Calculated properties

Ag₃CsO₂ (space group P3̄m1) | LAK | theoretical E_gap: 1.58 eV
ordered InSb₀.₅As₀.₅ (space group P4̄m2) | PBEsol+D3 | atomic volume: 31.3 Å3/atom
SbFe3F12 (space group Im-3m) | PBE+U | formation energy per atom: -2.63 eV per atom
layered perovskite O₄Sr₂Ti, +1% uniaxial strain parallel to [100] | DFT-r2SCAN | atomic volume: 13.7 Å3/atom; vs measured: unstrained O4Sr2Ti (I4/mmm): volume = 13.58 Å³/atom (diffraction)
As₂CrRu (space group Pmc2₁) | DFT-PBEsol | magnetic moment: 0.58 μB per atom
ordered Ge₀.₇₅Si₀.₂₅ (space group P3m1) | GFN1-xTB (tight binding) | atomic volume: 23.7 Å3/atom
ordered Hf₀.₂₅Zr₀.₇₅C (space group Pm3̄m), -1% uniaxial strain parallel to [111] | SevenNet-0 (machine-learned potential) | atomic volume: 13.0 Å3/atom
CaMg (space group Pm3̄m) | MS2 | DOS near E_F (about ±0.4 eV): 0.798 states/eV per atom
tetragonal zircon BiO₄V (space group I4₁/amd), under an applied pressure of 6 GPa | DFT-PBEsol (remark: without LO-TO splitting) | highest optical phonon frequency at Γ: 893 cm⁻¹; vs measured: BiO4V (I41/amd) at ambient pressure: highest zone-centre phonon = 858 cm⁻¹ (Raman)
Mg2C (space group Fm-3m), -1.2% uniaxial strain along [001] | DFT-PBEsol | lowest zone-center optical phonon frequency (negative if imaginary): 374.6 cm⁻¹ | average ε_∞: 8.700 | orientationally averaged refractive index in the long-wavelength limit: 2.950
HfN₃NbZr (space group Imm2), (100) plane strained biaxially by +0.75% | DFT-PBE | unit-cell edge length a: 3.178 Å | unit-cell parameter b: 4.537 Å | c: 9.723 Å | theoretical density: 9.585 g/cc | mean nearest-neighbour distance: 2.243 Å | d_min(Zr–first shell): 2.269 Å
ordered Ba₀.₅Ca₀.₅SnO₃ (space group Imm2) | DFT-PBEsol | theoretical E_gap: 1.69 eV
Ga₃In₄Sb₇ (space group R3m), R3m ordered phase, 29% dissimilar pairs | PET-OMAD-S (machine-learned potential) | G_H: 22.39 GPa | E_VRH: 57.53 GPa | C11: 77.85 GPa | C12: 28.48 GPa | C13: 25.89 GPa | C33: 84.18 GPa
ordered PbZr₀.₅Ti₀.₅O₃ (space group Pmm2) | DFT-PBEsol | formation energy per atom: -2.48 eV per atom
VWO5 (space group Amm2) | DFT-PBEsol | magnetic moment: 0.10 μB per atom
3R-MoS2 (space group R3m), +1.5% shear strain between [0001] and [11-20] | PBE+D3(BJ) (remark: doubtful: the result may have an error that comes from the set-up or the analysis) | average electron effective mass: 0.62 m_0; vs measured: MoS2 (P63/mmc): electron mass = 0.85 m_e (approximate, electron-doped surface layer, density of order 1e13 cm-2, ARPES)
Al₂InSb₃ (space group Imm2) | DFT-PBEsol | atomic volume: 31.0 Å3/atom
HfTi3N2 (space group Amm2) | PET-MAD-S 1.6 (machine-learned potential) | atomic volume: 13.1 Å3/atom
Cr12Mn11B6 (space group Fm-3m) | DFT-PBE | formation energy per atom: -0.18 eV per atom
CMoNTi (space group R3m) | SevenNet-0 (machine-learned potential) | B_0: 260 GPa
Gd2Al3Ge4 (space group Cmce) | PBE+U | unit-cell edge length a: 6.120 Å | unit-cell parameter b: 14.81 Å | c: 7.903 Å; vs measured: a = 5.958, b = 14.864, c = 7.762 Å (polycrystal, X-ray powder diffraction, on the paper's own axes)
high-temperature clinoenstatite (MgO₃Si), (010) plane strained biaxially by +0.5% | rigid-ion Morse (force field) | total energy per atom referenced to zero strain: 0.352 meV per atom | average in-plane normal stress (+ tensile, − compressive): 1.043 GPa
Ga₃O₆Sc (space group Cm) | GFN1-xTB (tight binding) | atomic volume: 10.3 Å3/atom
Pb₆SeTe₅ (space group C2/m), (100) plane strained biaxially by -1.2% | DFT-PBE | theoretical E_gap: 0.55 eV